| crystal | space group | case | theory | remark | result | measured |
|---|---|---|---|---|---|---|
| nickel zinc arsenide NiZnAs | P4/nmm | - | GGA-PBEsol | - | lowest zone-centre optic mode frequency (negative when imaginary) 95.26 1/cm; phonon resistivity ρph perpendicular to c at room temperature 21.75 μΩ-cm; 300 K lattice-scattering resistivity along c 19.05 μΩ-cm; electron-phonon coupling constant λ 0.409; electron MFP at room temperature 5.807 nm | - |
| NaK2F3 | I4/mmm | - | PET-MAD-S 1.6 (machine-learned potential) | - | formation energy -2.91 eV atom⁻¹ | - |
| molybdenum gold carbide Mo₂AuC | R-3m | on the lattice of Nb2AuC | HSE | - | near-Fermi-level density of states (DOS, window half-width ≈ 0.2 eV) 0.541 states/eV per atom; mean Fermi velocity ⟨vF⟩ 4.588 10⁵ m/s | - |
| intermetallic Sc₂RuAl | P4/mmm | at 1.5 GPa | HSE | - | computed energy band gap 0.00 eV | - |
| DyFe2O6 | P-31m | - | CHGNet 0.3.0 (machine-learned potential) | - | modulus of rigidity (Hill average) 24.25 GPa; E_Hill 67.94 GPa; c11 154.8 GPa; c12 110.3 GPa; c13 87.95 GPa; c33 148.5 GPa | - |
| PtZn | P4/nmm | - | WC | - | near-Fermi-level density of states (DOS, window half-width ≈ 0.2 eV) 0.388 states/eV per atom; mean Fermi velocity ⟨vF⟩ 6.782 10⁵ m/s | - |
| intermetallic NbRe₃ | P4₂/mmc | - | vdW-DF3-opt2 | - | near-Fermi-level density of states (DOS, window half-width ≈ 0.2 eV) 0.878 states/eV per atom | - |
| Cs₂ScO₆Cl | Fm-3m | - | MACE-MPA-0 (machine-learned potential) | - | formation energy -0.74 eV atom⁻¹ | - |
| rubidium silver calcium hydride RbAgCaH₄ | I4mm | - | HISS+SOC | - | computed energy band gap 3.03 eV | - |
| ordered Mg₂PdGa₀.₅Al₀.₅ | P-6m2 | - | GGA-PBEsol | - | bulk modulus B 81 GPa | - |
| cobalt silicide Co₄Si | I4/m | -1.5% uniaxial strain along [001] | GGA-PBEsol | - | lowest zone-centre optic mode frequency (negative when imaginary) 193.8 1/cm | - |
| Sr₃Bi₂S₄Te₂ | R-3m | - | HSE06+D3(BJ) | without LO-TO splitting | maximum zone-center phonon frequency (no LO-TO splitting) 285 1/cm | - |
| intermetallic Sr₂PdPtPb₆ | Amm2 | - | BEEF-vdW | doubtful: it includes the strain energy of another functional's geometry | formation energy -0.31 eV atom⁻¹ | - |
| intermetallic YZn₃ | Pm-3m | - | r²SCAN | - | formation energy -0.21 eV atom⁻¹ | YZn3 (Pnma): formation enthalpy -158.2 kJ/mol (powder, 298 K, zinc vapour pressure by dew point) |
| ordered Hf₀.₂Zr₀.₈ | I4/m | - | GGA-PBEsol | - | computed energy band gap 0.00 eV | - |
| D03 triiron aluminide | - | - | AM05 | - | volume 11.2 A^3/atom | - |
| magnesium lanthanum hafnium oxide MgLa₂HfO₆ | R-3 | - | PET-OMAD-S+D3(BJ) (machine-learned potential) | - | bulk modulus B 141 GPa | - |
| intermetallic IrCo₃Al₄ | P4/mmm | - | r²SCAN | - | lowest zone-centre optic mode frequency (negative when imaginary) 106.6 1/cm | - |
| Ge₂Se | Cmcm | at 2 GPa | rVV10 | - | volume 24.7 A^3/atom | - |
| boron monoselenide | R-3m | at 1 GPa | r2SCAN+D3(BJ) | - | volume 15.7 A^3/atom | - |
| cadmium silver titanium sulfide CdAg₂TiS₄ | I-4 | - | r²SCAN | - | computed Eg^dir 1.755 eV | - |
| A15 Nb₃Au | - | +0.5% biaxial strain in the (110) plane | PET-MAD-S 1.6 (machine-learned potential) | - | strain energy 0.381 meV per atom; average in-plane stress (tensile positive) 0.699 GPa | - |
| intermetallic Zr₂AgAuZn₂ | P-6m2 | at 5 GPa | PET-MAD-S 1.6 (machine-learned potential) | without LO-TO splitting | maximum zone-center phonon frequency (no LO-TO splitting) 237 1/cm | - |
| gold bismuth oxide AuBiO₄ | I-4 | - | r²SCAN | - | ρ 8.153 g/cm^3; cell parameter a 6.225 Å; lattice parameter c 4.940 Å | - |